r2SCAN meta-GGA gives rhombohedral Ga5Al2SbAs6 (No. 160) a min. optical phonon freq. at Γ (imag. as negative) of 33.54 cm-1.
PET-OMAD-S (machine-learned potential) predicts that orthorhombic Ti2ZnGe3 (No. 38) (remark: without LO-TO splitting) has a top zone-centre optical mode of 307 cm-1.
N12-SX predicts that monoclinic Si5Ge (No. 4) has a calculated VBM–CBM gap of 1.56 eV.
r2SCAN meta-GGA predicts that monoclinic HfSnO4 (No. 11) has a Hill shear modulus of 67.96 GPa, a polycrystalline Young's modulus (Hill) of 179.4 GPa, a polycrystalline Poisson's ratio ν (Hill average) of 0.320, a longitudinal wave velocity of the polycrystalline aggregate of 5.427 km/s and a vt (polycrystal) of 2.793 km/s.
DFT (PBEsol) gives tetragonal HfO2 ([110] axis strained uniaxially by +1%) a total (electronic + ionic) dielectric constant of 106.1. When HfO2 (phase not stated) is measured, the static permittivity is 25 (gate dielectric).
MACE-MPA-0 (machine-learned potential) gives rhombohedral K3MoO3F3 (No. 146) an average volume per atom of 18.5 Å³ per atom.
GAM predicts that orthorhombic Ti3Ta3Si4 (No. 38) (remark: doubtful: it includes the strain energy of another functional's geometry) has an enthalpy of formation of -1.04 eV/atom.
r2SCAN meta-GGA gives monoclinic Sc4HfTiIr6 (No. 12) (-1% (100) biaxial strain) a D(E) averaged from about 0.4 eV below to about 0.4 eV above EF of 0.466 states/eV per atom, a strain energy of 3.604 meV per atom and a direction-averaged in-plane stress σip (positive for tension) of -3.413 GPa.
AM05 predicts that tetragonal Sc2MnAuC (No. 123) (at 2 GPa) (remark: not the ground state) has a net magnetization of 0.44 Bohr magnetons per atom.
MACE-MPA-0 (machine-learned potential) predicts that CdHg2ZnTeS3 (Amm2) has a bulk modulus K of 45 GPa.
vdW-DF-C09 gives tetragonal Rb2TeCl2Br4 (No. 87) (remark: without LO-TO splitting) a top zone-centre optical mode of 265 cm-1.
PET-OMat-S (machine-learned potential) predicts that tetragonal CuAgSb (No. 129) has an enthalpy of formation of 0.07 eV/atom.
PET-OMat-S (machine-learned potential) predicts that orthorhombic BaGa2Se4 (No. 66) has an average volume per atom of 30.4 Å³ per atom.
MS1 gives cubic Li3Tl (No. 225) (+1% biaxial strain parallel to (111), zero out-of-plane strain) a D(E) averaged from about 0.2 eV below to about 0.2 eV above EF of 0.374 states/eV per atom, a Fermi velocity averaged over the Fermi surface of 8.823 10⁵ m/s, a strain energy of 0.332 meV per atom and a direction-averaged in-plane stress σip (positive for tension) of 0.801 GPa.
PBEsol+U+SOC predicts that EuMn2P2 (P-3m1) has a calculated VBM–CBM gap of 0.00 eV. In the lab, EuMn2P2 (trigonal CaAl2Si2-type, P-3m1) shows a band gap of 0.68 eV (single crystal, 300 K, FTIR transmission).
HSE06 hybrid DFT gives rhombohedral HfNbC2 (No. 166) (+3% (11-20) biaxial strain) a Fermi velocity averaged over the Fermi surface of 7.197 10⁵ m/s.
DFT (PBEsol) predicts that monoclinic Cs2Rb2HFBr2 (No. 10) has a calculated VBM–CBM gap of 3.30 eV.
GAM predicts that rhombohedral BeZn3TeS3 (No. 160) has a Debye temperature from elastic constants of 339.2 K.
HSE06+D3(BJ) gives rhombohedral ZrTe2 (No. 166) (at 3 GPa) a D(E) averaged from about 0.2 eV below to about 0.2 eV above EF of 0.237 states/eV per atom and a Fermi velocity averaged over the Fermi surface of 7.086 10⁵ m/s.
DFT (PBEsol) predicts that tetragonal ordered Ta1.5Nb0.5Re (No. 123) has an enthalpy of formation of -0.30 eV/atom.
DFT-LDA gives hexagonal Fe3GaSi2 (No. 191) (+1.6% (0001) biaxial strain) a net magnetization of 0.00 Bohr magnetons per atom.
rSCAN gives LiFeBr4 (Cmmm) a maximum site-projected spin moment of 3.855 μB.
r2SCAN meta-GGA gives cubic SrSc2Se4 (No. 227) a mass per unit volume of 4.044 g/cc, an average nearest-neighbor distance of 2.769 Å, an a-axis lattice constant of 11.75 Å and an average distance from the Sc site to its 6 nearest neighbors of 2.748 Å.
HSE06 hybrid DFT predicts that orthorhombic LaInO3 has a calculated VBM–CBM gap of 4.32 eV.